Computed values

Crystal  Symmetry  Case  measured  Method  Result
CrClF2  I41/amd  transition: Néel  -  r2SCAN+U fit to orders, Monte Carlo  Néel temperature from energy mapping 77 K
GeO2  I41/amd  -  GeO2 (rutile, P42/mnm): band gap = 4.68 eV (10 K, optical absorption)  HSE06  calculated E_gap 4.6 eV
orthorhombic Ag3Sn  -  -  -  r2SCAN  net magnetic moment μ 0.0 μB per atom
RbNa2AuSi4  No. 140  -  -  r2SCAN+rVV10  mass density 3.28 g/cm³; formation energy ΔEcp relative to the most competing phases 126 meV atom⁻¹; atomisation energy per atom 3.30 eV atom⁻¹; DOS at EF 0.05 per eV per atom
TlAgSe  P4/nmm  no spin  -  PBE  calculated E_gap 0.3 eV
LuScAl2O6  Pmc21  -  -  PBE  net magnetic moment μ 0.0 μB per atom
LaMg3P3  No. 194  -  -  r2SCAN  calculated E_gap 1.1 eV
Ho3Cu4Ge4  No. 71  -  -  r2SCAN  mass density 9.13 g/cm³; formation energy ΔEcp relative to the most competing phases -31 meV atom⁻¹; DOS at EF 0.19 per eV per atom
CdVO3  Pnma  -  volume = 13.39 Å³/atom (diffraction)  PBE  V/N 14 Å³/atom
KVMo2O8  No. 164  -  -  r2SCAN+rVV10  mass density 3.59 g/cm³; atomisation energy per atom 5.69 eV atom⁻¹
KPtF3  Pm-3m  -  -  r2SCAN  largest local moment 1.04 Bohr magnetons; μ0M 0.00 T; energy change from FM to the most stable non-FM ordering -234 meV per magnetic atom
Li4Sn  R-3m  -  -  r2SCAN  ΔEf -0.4 eV atom⁻¹